First-principles data

With r2SCAN, we obtain for Pb3SnSeS3 [Cm] a mean S–neighbor distance (6 nearest neighbors) of 2.986 Å and a mean Se–neighbor distance (6 nearest neighbors) of 3.054 Å.
With r2SCAN+rVV10, we obtain for hafnium monosilicide [Fm-3m] (remark: doubtful: it includes the strain energy of another functional's geometry) an enthalpy of formation of -0.61 eV/atom. In experiments on HfSi (Pnma), the formation enthalpy is -142 kJ/mol, or -0.737 eV/atom (298 K).
With r2SCAN, we obtain for CoNiMn2 [P4/mmm] a net spin moment of 2.26 μB/atom.
With HSE03, we obtain for WTi [Fd-3m] a density of electronic states g(E) within roughly 0.2 eV on either side of the Fermi level of 1.162 states/eV per atom.
With PBEsol, we obtain for Fr2MgZnI6 [P-3m1] (remark: without LO-TO splitting) a highest phonon wavenumber at q = 0 (without LO–TO splitting) of 233 1/cm.
Calculations on Ni5PTe2 [I4/mmm] with vdW-DF-cx (remark: doubtful: it includes the strain energy of another functional's geometry) yield an enthalpy of formation of -0.27 eV/atom.
With HSE06, we obtain for In2AsBi [I-42d] an enthalpy of formation of -0.19 eV/atom.
With DD-RSH-CAM, we obtain for Y4N2O3 [C2/m] a calculated band gap of 3.71 eV.
With r2SCAN, we obtain for HfZrTiN3 [P-6m2] a ρ_ab (phonon-limited, 300 K) of 43.24 μΩ-cm, a 300 K lattice-scattering resistivity along c of 14.71 μΩ-cm, an EPC constant λ of 0.432 and an electron mean free path λ (300 K) of 6.532 nm.
Calculations on Hf2Ti3VN6 [P-3m1] with r2SCAN yield a V/N of 10.1 Å³/atom.
With PBEsol, we obtain for CuAuSn [I4/mmm] (+1% biaxial strain in the (001) plane) (remark: without LO-TO splitting) a highest phonon wavenumber at q = 0 (without LO–TO splitting) of 182 1/cm.
Calculations on Ge4SSe2Te [P4/mmm] with r2SCAN yield a ρ of 5.547 g/cm³, an average nearest-neighbor distance ⟨d_NN⟩ of 2.745 Å, a unit-cell parameter a of 4.019 Å, a lattice parameter c of 11.27 Å and a mean Ge-site bond distance (CN = 6) of 2.834 Å.
With HSE06, we obtain for barium trisulfide [Aea2] a calculated band gap of 2.19 eV. Measurements on BaS3 (P-421m) find a band gap of 2.51 eV (nanostructure, diffuse reflectance).
Calculations on MgHfRuAu [F-43m] (on the lattice of MgHfRuRh) with PBEsol yield a calculated band gap of 0.00 eV.
With PBEsol, we obtain for Cr2MoCo [Fm-3m] (remark: doubtful: a reported test of magnetic order or of stability may not show what is said of it) a net spin moment of 0.74 μB/atom.
With PET-OMat-S (machine-learned potential), we obtain for orthorhombic WSnO4 (biaxial ε_∥ = +1.5%, (001) plane) an E(ε) − E(0) of 3.225 meV atom⁻¹ and a half-trace of the in-plane stress tensor (compression negative) of 2.354 GPa.